First-principles data

Within r2SCAN, CdIr2Se4 (Fd-3m) (no spin) is found to have a heat of formation of -0.48 eV atom⁻¹.

Within r2SCAN, NiZnSi (F-43m, cubic) is found to have a heat of formation of -0.21 eV atom⁻¹.

HfTaSe (P4/mmm, tetragonal) was studied in r2SCAN+rVV10, where its heat of formation equals -0.85 eV atom⁻¹.

Within r2SCAN+rVV10, BaAs2 (Pc, monoclinic) is found to have a heat of formation of -0.99 eV atom⁻¹.

NaBa4As3O (I4/mcm, tetragonal) was studied in r2SCAN+rVV10, where its heat of formation equals -1.59 eV atom⁻¹.

Within HSE06+D3, Li2ZrI6 (R-3, rhombohedral) is found to have a heat of formation of -1.20 eV atom⁻¹.

Within r2SCAN, BiCdF6 (P4_2/m, tetragonal) is found to have a heat of formation of -2.29 eV atom⁻¹.

Within r2SCAN+U, Co9O10 (P-1, triclinic) is found to have a heat of formation of -1.14 eV atom⁻¹.

Within PBE, CoPtF6 (R-3, rhombohedral) is found to have a heat of formation of -1.53 eV atom⁻¹.

NaBH4 (R3m, rhombohedral) was studied in r2SCAN, where its heat of formation equals -0.36 eV atom⁻¹. As measured, NaBH4 (Fm-3m) has a formation enthalpy of -189 kJ/mol (298.15 K, quoted from the HSC 5.1 thermochemical database).

NiPtAl (P-3m1, trigonal) was studied in r2SCAN, where its heat of formation equals -0.70 eV atom⁻¹.

Within r2SCANh, zinc-blende CdS (F-43m, cubic) is found to have a heat of formation of -0.84 eV atom⁻¹. Experiment gives it a formation enthalpy of -147.6 kJ/mol (powder, 298 K, oxide melt drop solution calorimetry).

TlVO3 (Pnma) was studied in r2SCAN, where its heat of formation equals -2.09 eV atom⁻¹.

Within r2SCAN, KLa2NbO6 (P-31m, trigonal) is found to have a heat of formation of -3.10 eV atom⁻¹.

YNi4As2 (P4_2/mnm, tetragonal) was studied in r2SCAN, where its heat of formation equals -0.65 eV atom⁻¹.

Rb2PbCuBr6 (C2/c, monoclinic) was studied in r2SCAN+rVV10, where its heat of formation equals -1.20 eV atom⁻¹.

Bi2PdO4 (P4/ncc) was studied in r2SCAN+rVV10, where its heat of formation equals -1.15 eV atom⁻¹.

SrCu2SnSe4 (Ama2) was studied in r2SCAN+rVV10, where its heat of formation equals -0.83 eV atom⁻¹.

CsLi2Cl3 (Cmc2_1, orthorhombic) was studied in r2SCAN+rVV10, where its heat of formation equals -2.20 eV atom⁻¹.

Cs2AgVS4 (Fddd, orthorhombic) was studied in r2SCAN+rVV10, where its heat of formation equals -1.16 eV atom⁻¹.

Within r2SCAN, Si2O3(OH)2·3H2O (P1, triclinic) is found to have a heat of formation of -1.68 eV atom⁻¹. In experiments on H4SiO4 (phase not stated), the formation enthalpy is -340.6 kcal/mol (298 K).

Within PBE, ErCuGe (P6_3mc, hexagonal) is found to have a heat of formation of -0.68 eV atom⁻¹.

Th2Zn17 (R-3m, rhombohedral) was studied in r2SCAN, where its heat of formation equals -0.26 eV atom⁻¹.

Within PBE, A-site-ordered perovskite NaCu3Ru4O12 is found to have a heat of formation of -0.92 eV atom⁻¹.

Tl2CaPb2Cu2O8 (I4/mmm, tetragonal) was studied in r2SCAN, where its heat of formation equals -1.17 eV atom⁻¹.

Mn(SeH)2 (Fdd2, orthorhombic) was studied in r2SCAN+rVV10, where its heat of formation equals -0.34 eV atom⁻¹.

Li2MgS2 (P3m1, trigonal) was studied in r2SCANh, where its heat of formation equals -1.54 eV atom⁻¹.

MgI2 (Pa-3, cubic) was studied in r2SCAN+rVV10, where its heat of formation equals -1.07 eV atom⁻¹. In experiments on MgI2 (P-3m1), the formation enthalpy is -86 kcal/mol (298 K).

Within r2SCAN+rVV10, Cr(NH3)2F3 (C2/m, monoclinic) is found to have a heat of formation of -1.37 eV atom⁻¹.

Cu3PtTe2I3 (P-3m1, trigonal) was studied in r2SCAN+rVV10, where its heat of formation equals -0.24 eV atom⁻¹.

Within r2SCAN+D4, CuTe2Cl (P2_1/c, monoclinic) is found to have a heat of formation of -0.36 eV atom⁻¹.

Within r2SCAN, Co12Zn4C3 (P4/mmm) is found to have a heat of formation of 0.11 eV atom⁻¹.